{"compound": "TaAu2Cu", "space_group": "P4mm, No. 99", "system": "(110) facet, 10.1 Å slab", "method": "rev-vdW-DF2", "density of states within about 0.2 eV of the Fermi level [states/eV per atom]": 0.662}
{"compound": "Cs2VF4", "space_group": "I4/mmm, No. 139", "system": "sulfur dopant on a fluorine site (S_F) (next to 1 V), 1 out of 20", "method": "r2SCAN", "remark": "not the ground state", "lattice constant a [Å]": 4.260, "lattice constant c [Å]": 15.26, "change in volume per atom [%]": 3.471}
{"compound": "GaAl5N6", "space_group": "P3m1, No. 156", "system": "neutral nitrogen vacancy defect (Vac_N) (site 2 of 6), 48 atoms per supercell", "method": "optB86b-vdW", "remark": "doubtful", "net spin moment of the cell [μB]": 0.126, "largest spin moment on one atom [μB]": 0.008}
{"compound": "La5NS4", "space_group": "R-3m, No. 166", "system": "(11-20) facet, 6.0 Å slab", "method": "HSE06", "work function [eV]": 2.16}
{"compound": "LuOBr", "space_group": "R-3m, No. 166", "system": "two-dimensional crystal, 2-layer slab", "method": "r²SCAN+D4", "ionization energy [eV]": 7.47}
{"compound": "hexagonal Sb2Te", "space_group": "P-3m1, No. 164", "system": "iron dopant on an antimony site (Fe_Sb) (site 2 of 3), 1 out of 24", "method": "rVV10", "substitution energy [eV]": 1.05}
{"compound": "MoAl", "space_group": "Fd-3m", "system": "(001) surface, 6.2 Å film", "method": "HSE06", "remark": "doubtful: it includes the strain energy of another functional's geometry", "surface energy [J/m2]": 2.46}
{"compound": "Fe5Pt4Ni4", "space_group": "P-1, No. 2", "system": "molybdenum dopant on an iron site (Mo_Fe) (next to 4 Fe, 3 Ni and 5 Pt), 1 out of 10", "method": "PBEsol", "remark": "doubtful", "density of states within about 0.4 eV of the Fermi level [states/eV per atom]": 1.099, "spin polarisation near the Fermi level [%]": -36.84, "net spin moment of the cell [μB]": 29.5, "largest spin moment on one atom [μB]": 2.818}
{"compound": "Ca5Ir2Bi", "space_group": "Fmmm, No. 69", "system": "neutral iridium antisite on the calcium site (Ir_Ca) (14-fold site), 32 atoms per supercell", "method": "PBEsol", "density of states within about 0.4 eV of the Fermi level [states/eV per atom]": 0.519}
{"compound": "MnSe", "space_group": "P63mc, No. 186", "system": "(10-10) facet, 7.2 Å slab", "method": "PBEsol", "remark": "not the ground state", "calculated band gap [eV]": 0.00, "experimental value": "MnSe (P63mc): band gap = 3.5 eV (nanostructure, optical gap)"}
{"compound": "ordered Ba0.5Sr0.5F", "space_group": "R-3m, No. 166", "system": "(11-20) facet, 8.8 Å slab", "method": "PET-MAD-S 1.6 (machine-learned potential)", "surface energy [J/m2]": 0.40}
{"compound": "Mg2PdO4", "space_group": "Cmmm, No. 65", "system": "sulfur dopant on an oxygen site (S_O) (4-fold site), 3.12% S-doped", "method": "HSE06", "lattice constant a [Å]": 5.953, "lattice constant b [Å]": 8.589, "lattice constant c [Å]": 2.998, "mean distance from the doped site to its 4 nearest neighbours [Å]": 2.358, "change in volume per atom [%]": 1.444}
{"compound": "Mg4Au2Sn", "space_group": "R-3m", "method": "r2SCAN", "lattice constant a [Å]": 4.634, "lattice constant c [Å]": 23.57, "density [g/cm³]": 6.932, "mean distance to the nearest neighbour [Å]": 2.756, "shortest distance between two atoms [Å]": 2.684}
{"compound": "Ge6TeSe3S2", "space_group": "P1", "method": "PET-MAD-S 1.6 (machine-learned potential)", "remark": "doubtful: it relaxed to a cell whose proportions differ from the given one's by over 8%", "bulk modulus [GPa]": 23}
{"compound": "FeCuO", "space_group": "P4/nmm", "system": "(100) surface, 11.3 Å film", "method": "PBEsol", "remark": "not the ground state", "mean distance to the nearest neighbour [Å]": 1.960, "distance between the film's outermost nuclei [Å]": 9.686, "shortest distance between two atoms [Å]": 1.834}
{"compound": "NaLaHf2O6", "space_group": "Imm2, No. 44", "system": "antimony dopant on a hafnium site (Sb_Hf), 1 out of 8", "method": "HSE06", "calculated widest gap near the Fermi level [eV]": 3.223, "calculated gap between filled and empty levels [eV]": 0.000}
{"compound": "Ta2AlC MAX phase", "system": "silver dopant on a tantalum site (Ag_Ta), 1 out of 16", "method": "vdW-DF3-opt1", "remark": "doubtful: it includes the strain energy of another functional's geometry", "substitution energy [eV]": 3.23}
{"compound": "PbCdI4", "space_group": "C2/m", "system": "sheet, 1 layer", "method": "r²SCAN+D3(BJ)", "cleavage energy [J/m2]": 0.18}
{"compound": "RuPtAl4", "space_group": "R-3m, No. 166", "system": "neutral ruthenium antisite on the aluminum site (Ru_Al) (4-fold site), 24 atoms per supercell", "method": "r2SCAN", "density of states within about 0.4 eV of the Fermi level [states/eV per atom]": 0.495}
{"compound": "Mo2PtC", "space_group": "P-3m1, No. 164", "system": "nitrogen dopant on a carbon site (N_C), 1 out of 9", "method": "PBEsol", "density of states within about 0.4 eV of the Fermi level [states/eV per atom]": 0.698}
{"compound": "La3Zn2Sn2", "space_group": "Immm, No. 71", "method": "r2SCAN", "volume [Å³/atom]": 28.7}
{"compound": "four-layer hexagonal BaRuO3", "system": "bismuth dopant on a ruthenium site (Bi_Ru), 1 out of 8", "method": "r2SCAN", "density of states within about 0.4 eV of the Fermi level [states/eV per atom]": 0.592}
{"compound": "Mg3BN3", "space_group": "P4/mmm, No. 123", "system": "(110) facet, 8.7 Å slab", "method": "PET-MAD-S 1.6 (machine-learned potential)", "surface energy [J/m2]": 0.86}
{"compound": "epsilon-In2S3", "system": "arsenic dopant on a sulfur site (As_S), 1 out of 18", "method": "SCAN+rVV10", "remark": "doubtful: it includes the strain energy of another functional's geometry", "substitution energy [eV]": 2.38}
{"compound": "TaSe2H", "space_group": "R3m, No. 160", "system": "neutral tantalum vacancy defect (Vac_Ta), 28-atom supercell, referenced to the pure elements", "method": "r²SCAN+D3(BJ)", "remark": "doubtful", "defect formation energy [eV]": 8.07}
{"compound": "MgHf4InC2", "space_group": "P-6m2, No. 187", "system": "mercury dopant on an indium site (Hg_In), 1 out of 4", "method": "r²SCAN+SOC", "density of states within about 0.4 eV of the Fermi level [states/eV per atom]": 0.457}
{"compound": "PtGaGe", "space_group": "F-43m", "system": "Au substituting for Pt, 1 in 8", "method": "BEEF-vdW", "density of states within about 0.4 eV of the Fermi level [states/eV per atom]": 0.324}
{"compound": "PuB12", "space_group": "Fm-3m, No. 225", "system": "(001) facet, 11.1 Å slab", "method": "HSE06", "calculated band gap [eV]": 0.00}
{"compound": "TlTe", "space_group": "C2/c, No. 15", "system": "zinc dopant on a thallium site (Zn_Tl), 1 out of 16", "method": "PBEsol", "remark": "doubtful", "density of states within about 0.4 eV of the Fermi level [states/eV per atom]": 0.214}
{"compound": "Zr4NbN4", "space_group": "I4/m, No. 87", "system": "(100) facet, 7.1 Å slab", "method": "HSE06", "remark": "doubtful: it includes the strain energy of another functional's geometry", "surface energy [J/m2]": 2.17}
{"compound": "ZrNb2MoS8", "space_group": "P3m1, No. 156", "system": "bismuth dopant on a niobium site (Bi_Nb) (site 1 of 2), 1 out of 6", "method": "HSEsol", "remark": "doubtful", "net spin moment of the cell [μB]": 3.779}
{"compound": "PdRhSe3", "space_group": "R-3, No. 148", "method": "PET-OMAD-S (machine-learned potential)", "volume [Å³/atom]": 19.1}